Computed values

r2SCAN meta-GGA run on Ta2Mo2AsP3 [Cm], neutral As-on-P antisite (site 3 of 3), 24-atom cell finished: DOS within ~0.4 eV of EF = 0.339 states/eV per atom
HSE06@PBE run on InCl [Cmcm], (001) surface, 6.8 Å film finished: ionization potential (IP) = 5.65 eV
DFT (PBEsol) run on CaMnBi2 [P4/nmm] (remark: not the ground state) finished: atomic volume = 25.8 Å3/atom [observed: volume 28.05 Å³/atom (diffraction)]
r2SCAN meta-GGA run on Cr2CN [P-3m1], (0001) surface, 8.1 Å film (remark: doubtful) finished: workfunction = 4.15 eV
PBE0@PBE run on wurtzite-derived magnesium germanium nitride finished: calculated lowest direct band-gap energy E_dir = 4.759 eV [observed: MgGeN2 (Pna21): band gap 4.28 eV (film, optical transmittance)]
DFT (PBEsol) run on InGaAs2 [P1, #1], neutral In-on-Ga antisite defect (site 1 of 3), supercell of 24 atoms finished: average nearest-neighbor outward relaxation at the defect site = 0.111 Å, displacement d_max of the most displaced host atom = 0.124 Å
MACE-MPA-0 (machine-learned potential) run on Mg2Zn3O5 [Imm2, #44] finished: atomic volume = 12.3 Å3/atom
DFT (PBE) run on K6Cl5Br [P2/m, #10] (remark: without LO-TO splitting) finished: highest-frequency Γ mode without LO–TO splitting = 175 cm-1
PBE+D3(BJ) run on CrB-type strontium monosilicide, (1 0 0) surface, t_film = 7.2 Å finished: DOS within ~0.2 eV of EF = 0.711 states/eV per atom
HSE06@PBE run on Ga2AlSb3 [Imm2, #44] finished: calculated lowest direct band-gap energy E_dir = 1.072 eV
DFT (PBE) run on Al3Ag [Pm-3m] (remark: doubtful) finished: DOS within ~0.4 eV of EF = 0.397 states/eV per atom
DFT (PBEsol) run on HfTiO4 [C2/m], neutral Hf vacancy, 36-atom cell finished: calculated gap between the highest occupied and lowest unoccupied levels = 0.039 eV
PBE+D3(BJ) run on Bi2Sb2SeTe5 [Pm, #6], two-dimensional crystal, thickness of 2 layers finished: cleavage energy Ecl = 0.45 J m-2
PET-MAD-S 1.6 (machine-learned potential) run on chalcopyrite cadmium germanium phosphide finished: atomic volume = 22.5 Å3/atom [observed: volume 22.15 Å³/atom (diffraction)]
WC run on Cd3HgSe4 [P-43m, #215] finished: formation energy per atom = -0.48 eV atom⁻¹
PBE0@PBE run on LiBeAs [P4/nmm], (001) surface, 18.2 Å film finished: calculated E_gap = 2.36 eV
DFT (PBE) run on titanium orthosilicate [Cmmm, #65], (1 0 0) surface, t_film = 6.3 Å finished: mean NN distance = 1.761 Å, film thickness measured between the outermost atomic centers = 5.926 Å, minimum interatomic distance = 1.656 Å
DFT (PBE) run on Ca8P2SbAsI4 [P-1, #2] finished: average distance from Sb to its 6 nearest neighbors = 3.047 Å
DFT-LDA run on tungsten disulfide [P63/mmc, #194], two-dimensional crystal, thickness of 4 layers finished: calculated lowest direct band-gap energy E_dir = 1.858 eV [observed: WS2 (P63/mmc): smallest direct gap 1.97 eV (roughly, as the A exciton's energy, at an unstated temperature, by spectroscopic ellipsometry, on exfoliated multilayer flakes)]
HSE06 hybrid DFT run on AgGaNBr [R3m, #160], (11-20) surface, t_film = 6.7 Å finished: calculated lowest direct band-gap energy E_dir = 1.998 eV
DFT (PBEsol) run on titanium monosilicide [Fm-3m, #225], (1 1 0) surface, t_film = 10.7 Å finished: workfunction = 4.48 eV
PBE+D3 run on Cd5STe4 [R3m, #160], (11-20) surface, t_film = 9.2 Å finished: calculated E_gap = 1.41 eV
DFT-LDA run on indium monotelluride [P63/mmc, #194], two-dimensional crystal, thickness of 3 layers finished: ionization potential (IP) = 5.02 eV
DFT (PBE) run on NbMoSe4 [P-6m2, #187], neutral Se vacancy defect (next to 3 Mo), 24-atom supercell, elemental reference states (remark: doubtful: it includes the strain energy of another functional's geometry) finished: formation enthalpy = 3.00 eV
DFT-LDA run on Re2B [I4/mcm, #140], (1 0 1) surface, t_film = 8.7 Å finished: workfunction = 4.95 eV
r2SCAN meta-GGA run on RbTiPBr2 [P-6m2, #187], neutral Ti-on-P antisite defect, supercell of 35 atoms finished: DOS within ~0.4 eV of EF = 0.327 states/eV per atom
DFT (PBEsol) run on orthorhombic cesium lead bromide [Pnma, #62], (0 1 0) surface, t_film = 6.8 Å finished: conduction band minimum below the vacuum level = 2.43 eV
DFT-LDA run on MoGeSi [Pmn21, #31] finished: DOS within ~0.4 eV of EF = 0.132 states/eV per atom
DFT (PBEsol) run on HfNbC2 [P4/mmm, #123], neutral C vacancy defect (next to 4 Hf and 2 Nb), 32-atom supercell, elemental reference states finished: formation enthalpy = 1.04 eV
DFT (PBEsol) run on IrPtSi2 [Pmn21] finished: formation energy per atom = -0.79 eV atom⁻¹
r2SCAN meta-GGA run on cesium hexafluorosilicate [Fm-3m, #225], (1 1 0) surface, t_film = 12.5 Å finished: ionization potential (IP) = 8.17 eV
CHGNet 0.3.0+D3(BJ) (machine-learned potential) run on 3R-molybdenum disulfide [R3m, #160] finished: atomic volume = 17.4 Å3/atom [observed: volume 17.73 Å³/atom (diffraction)]